Simulation summary

crystal  symmetry  method  volume [Å³/atom]  measured
Na2ZnIn3  Cm, No. 8  DFT (r2SCAN)  25  -
ZnGa2TeSe3  P2/m, No. 10  r2SCAN+rVV10  25  -
HfTe2 (hafnium ditelluride)  P-3m1, No. 164  vdW-DF-cx  29  -
Mo2SBr2  Cmcm  r2SCAN+rVV10  23  -
TiSi2O6  C2/c, No. 15  DFT (r2SCAN)  12  -
Mg2Ge2As3P  C2  r2SCAN+rVV10  24  -
Rb2Te3  Pnma, No. 62  HSEsol  40  volume 40.83 Å³/atom (diffraction)
ZrO2 (zirconia)  C2/m, No. 12  hybrid DFT (HSE06)  15  ZrO2 (P21/c): volume 11.74 Å³/atom (diffraction)
AgPtPS2  Cmc21, No. 36  rev-vdW-DF2  18  -
ScZr2N3  I4/mmm  DFT (r2SCAN)  12  -
La3BiO7  Cmcm  r2SCANh  16  -
Li2FeSiO4  Pmn21  DFT (r2SCAN)  10  volume 10.44 Å³/atom (diffraction)
Pd5Ag4  I4/mmm, No. 139  DFT (r2SCAN)  16  -
Ga4SiSb2Te  I-42m  r2SCAN+rVV10  27  -
Pb3GeO5  P21  r2SCAN+rVV10  17  volume 16.69 Å³/atom (diffraction)
molybdenum trioxide-II  P21/m, No. 11  r2SCAN+D4  13  MoO3 (Pnma): volume 12.69 Å³/atom (diffraction)